According to HSE03, gamma′-trinickel aluminide (Pm-3m, no. 221) has a magnetic moment of 0.32 μ_B/atom. As measured, it has a saturation moment per atom of 0.0575 μB (L12).

At the HSEsol level, the Ta-V-Cr compound Ta5VCr2 (I4/mmm, no. 139) shows an average DOS within approximately ±0.2 eV of the Fermi level of 0.880 states/eV per atom.

At the AM05 level, the Ru-In compound RuIn2 (Fddd, no. 70) shows an average DOS within approximately ±0.2 eV of the Fermi level of 0.119 states/eV per atom.

At the DD-r2SCANH level, CS2 (carbon bisulfide) (Cmce, no. 64) (at 0.5 GPa) shows a computed direct gap Eg,dir of 5.368 eV.

According to PET-OMat-S (machine-learned potential), ReTiSe4 (rhenium titanium selenide) (Cmmm, no. 65) has a formation enthalpy of -0.42 eV atom⁻¹.

At the SevenNet-0 (machine-learned potential) level, Fe5Co2Ge (I4/mmm) shows a lowest q = 0 optical phonon frequency ν_opt (minus sign if imaginary) of -90.09 cm⁻¹.

At the DFT-HSE06 level, LiLa2RuO6 (lithium lanthanum ruthenium oxide) (P21/c, no. 14) (+2% uniaxial strain along [100], other dimensions held) shows a largest atomic spin magnetic moment of 2.137 Bohr magnetons. In experiments on unstrained LiLa2RuO6 (P21/c), the ordered moment is 2.2 μB (powder, for Ru, neutron diffraction).

According to DFT-PBEsol, Cs2PbZn2S4 (cesium lead zinc sulfide) (C2/m, no. 12) (+1.6% biaxial strain in the (001) plane) has an electron effective mass m* of 0.47 mₑ.

According to PET-MAD-S 1.6 (machine-learned potential), ordered InAs0.4Sb0.6 (R3m, no. 160) has a volume of 32.3 A^3/atom.

At the PET-OMAD-S+D3(BJ) (machine-learned potential) level, In3GaAl3As7 (R3m) shows a formation enthalpy of -0.22 eV atom⁻¹.

According to MS1, NbW2S8 (niobium tungsten sulfide) (P-3m1, no. 164) has an average DOS within approximately ±0.4 eV of the Fermi level of 0.342 states/eV per atom.

According to SevenNet-0 (machine-learned potential), Ti3NbMn4 (Fmmm) has a bulk elastic modulus of 217 GPa.

At the DFT-r2SCAN level, BaGa2O4 (barium gallate) (Pnma, no. 62) shows a computed bandgap of 2.78 eV.

According to DFT-HSE06, Ta2V2Si4As3P (I4mm) has a volume of 14.7 A^3/atom.

According to HSE12s, the Ni-Ag-Cu compound NiAgCu2 (P2/m, no. 10) (-1% biaxial strain in the (100) plane) has an average DOS within approximately ±0.2 eV of the Fermi level of 0.280 states/eV per atom and an average Fermi velocity of 9.235 10⁵ m/s.

At the DFT-HSE06 level, Ti3MoC4 (titanium molybdenum carbide) (R-3m, no. 166) shows a formation enthalpy of -0.79 eV atom⁻¹.

According to MACE-MPA-0 (machine-learned potential), CdSn5Te6 (cadmium tin telluride) (C2/m, no. 12) (+1% biaxial strain in the (001) plane) has an E(ε) − E(0) of 1.051 meV per atom and an average in-plane normal stress (+ tensile, − compressive) of 0.521 GPa.

At the HSE06+D3 level, CB4Cl6O (R3m, no. 160) (at 1.5 GPa) shows a computed bandgap of 5.32 eV.

At the DFT-r2SCAN level, ordered CoGa0.8Al0.2 (P4/mmm, no. 123) (+1.5% uniaxial strain along [110]) shows an avg. transverse strain εT of -0.380 %.

According to PET-OMat-S (machine-learned potential), ZnS (zinc monosulfide) (P63mc, no. 186) (+3% biaxial strain in the (0001) plane, other dimensions held) has an E(ε) − E(0) of 17.97 meV per atom and an average in-plane normal stress (+ tensile, − compressive) of 4.421 GPa.

At the DFT-PBEsol level, IrAlO4 (I41md) (+1% uniaxial strain along [110]) shows a volume of 9.8 A^3/atom.

At the optB88-vdW level, CdClI (C2/m, no. 12) shows a volume of 29.6 A^3/atom.

At the DFT-HSE06 level, CaTiO3 (calcium titanium trioxide) (I4/m, no. 87) (on the lattice of PbTiO3) shows a computed bandgap of 4.33 eV. As measured, unstrained CaTiO3 (perovskite) has a band gap of 3.5 eV (approximate value).

According to DFT-r2SCAN, ScNiCr2O6 (R3) (-3.6% uniaxial strain along [11-20]) has a volume of 9.9 A^3/atom.